Calculated properties

InSb3Se3Te3 (space group Cm), keeping the BiSb3Se3Te3 lattice; PBE+D3(BJ); mean distance to the nearest neighbour: 2.875 Å; mean distance from the In site to its 6 nearest neighbours: 2.938 Å
GeSiO4 (space group P2_1), uniaxial [100] strain of +1.5%; r2SCAN; longest distance from Ge to its first shell of neighbours: 1.738 Å; mean transverse strain: 0.073 %
TiSi2O6 (space group C222); rigid-ion Morse (force field); volume: 15.5 Å³ per atom
trigonal Te; PBE+D3; elastic constant C44: 43.31 GPa; Poisson's ratio (Hill average): 0.221; longitudinal speed of sound in a polycrystal: 3.164 km/s; transverse speed of sound in a polycrystal: 1.893 km/s; elastic Debye temperature: 193.6 K [measured: C44 = 31.8 GPa (single crystal), Poisson's ratio = 0.33 (hexagonal), longitudinal speed of sound = 2610 m/s (hexagonal, 293 K), transverse speed of sound = 1.41 km/s (polycrystal, 98% dense, ultrasonic pulse-echo), Debye temperature = 153 K (low temperature limit)]
WMo3Te8 (space group Pmm2), +1% biaxial strain in the (010) plane; r2SCAN+rVV10; volume: 26.2 Å³ per atom
AgAuB4C4 (space group P2/m); PBE; lattice constant a: 4.655 Å; lattice constant b: 2.740 Å; lattice constant c: 9.251 Å; density: 5.576 g/cm³; mean distance to the nearest neighbour: 1.690 Å; β of the conventional cell: 90.22 °
AlBN2 (space group P3m1), under biaxial strain of +3% in the (0001) plane; HSE06@PBE; calculated band gap: 5.12 eV
KNaHI (space group P4mm); revPBE (remark: doubtful); hole mass (harmonic mean over directions): 5.671 m_e
Zr3Si5C8 (space group P-4); LDA; mean electron mass: 0.43 electron masses
PbCaZrRuO6 (space group F-43m); PBE; density: 6.720 g/cm³; mean distance to the nearest neighbour: 2.161 Å; lattice constant a: 8.090 Å; mean distance from the Ru site to its 6 nearest neighbours: 1.974 Å
Nb2WTaO8 (space group Pmmm); PET-OMat-S (machine-learned potential) (remark: doubtful: it relaxed to a cell whose proportions differ from the given one's by over 8%); bulk modulus: 211 GPa
PbSnSe2 (space group Pmm2); WC; calculated band gap: 0.00 eV
HfZr3S8 (space group I-42m); r2SCAN; hole mass (harmonic mean over directions): 0.527 m_e
Cs2Mn2ZnO4 (space group C2/c); PBE+U; lattice constant a: 16.14 Å; lattice constant b: 7.085 Å; lattice constant c: 5.892 Å; β of the conventional cell: 100.4 °
Au2Pb (space group Fd-3m), (110) plane strained biaxially by +3.6%, remaining dimensions unchanged; r2SCAN; mean distance to the nearest neighbour: 3.042 Å; shortest distance from Au to its first shell of neighbours: 2.845 Å; longest distance from Au to its first shell of neighbours: 2.947 Å
YSc4GaN6 (space group Cm); PET-OMat-S (machine-learned potential); volume: 11.9 Å³ per atom